Simulation summary

Compound, Symmetry, System, Theory, Result, lab value
Sc5Ga3N8, P4mm, -, PET-MAD-S 1.6 (machine-learned potential), lowest zone-center optical phonon frequency (negative if imaginary) -44.28 1/cm, -
TaCo2Al, Fm-3m, -2.25% uniaxial strain along [110], mBEEF, electronic DOS in a window of about ±0.2 eV centered on the Fermi energy 0.205 states/eV per atom; average Fermi velocity 4.890 10⁵ m/s; spin polarisation in the vicinity of the Fermi level 100 %; largest single-site spin moment (m_max) 1.142 μ_B; energy difference ΔE with respect to the unstrained lattice 6.462 meV per atom; uniaxial stress (tension positive) -7.228 GPa, unstrained TaCo2Al (Fm-3m): ordered moment 0.75 μB (for Co)